{"formula": "NiCu", "sg": "Pm-3m, No. 221", "xc": "PBE", "net moment [μB per atom]": 0.10}
{"formula": "TaCoW2", "sg": "F-43m, No. 216", "case": "+1% biaxial strain in the (001) plane", "xc": "PBEsol", "remark": "not the ground state", "net moment [μB per atom]": 0.39}
{"formula": "PMnO3", "sg": "P4mm", "xc": "rev-vdW-DF2", "remark": "not the ground state", "net moment [μB per atom]": 0.00}
{"formula": "HfNbTi2O8", "sg": "Cmm2, No. 35", "case": "+3% shear strain between [100] and [001]", "xc": "PBEsol", "net moment [μB per atom]": 0.07}
{"formula": "Hf2ZrV", "sg": "Imm2, No. 44", "case": "-0.5% biaxial strain in the (001) plane", "xc": "PBE", "net moment [μB per atom]": 0.40}
{"formula": "cubic double perovskite Sr2CrReO6", "case": "-3.6% biaxial strain in the (111) plane", "expt.": "Sr2CrReO6 (Fm-3m): saturation moment per atom = 0.129 μB (film, magnetometry)", "xc": "PBEsol", "remark": "doubtful", "net moment [μB per atom]": 0.10}
{"formula": "CrSe2", "sg": "Fd-3m, No. 227", "xc": "LDA (VWN)", "net moment [μB per atom]": 0.72}
{"formula": "Ba2SrIrO6", "sg": "Fm-3m, No. 225", "xc": "PBE", "remark": "not the ground state", "net moment [μB per atom]": 0.27}
{"formula": "Ba5Cr5O14", "sg": "C2/m, No. 12", "xc": "PBE+U", "net moment [μB per atom]": 0.00}
{"formula": "LiMnO2", "sg": "Pmmn, No. 59", "case": "+0.5% biaxial strain in the (010) plane", "xc": "r2SCAN", "net moment [μB per atom]": 0.00}
{"formula": "Mn7Rh2AgO12", "sg": "C2, No. 5", "xc": "r2SCAN", "net moment [μB per atom]": 1.45}
{"formula": "SrLiMnAs2", "sg": "I-4m2, No. 119", "xc": "PBEsol", "net moment [μB per atom]": 0.75}
{"formula": "L12 PtNi3", "sg": "Pm-3m", "expt.": "saturation moment per atom = 0.415 μB (Cu3Au type, 0 K, ordered state)", "xc": "revPBE", "net moment [μB per atom]": 0.63}
{"formula": "NiBr2", "sg": "P-3m1, No. 164", "xc": "PBE", "net moment [μB per atom]": 0.66}
{"formula": "Fe3Co4PtPd4", "sg": "Pmm2, No. 25", "xc": "vdW-DF2", "net moment [μB per atom]": 1.43}
{"formula": "V3GeO8", "sg": "C2, No. 5", "xc": "PBE+U", "net moment [μB per atom]": 0.25}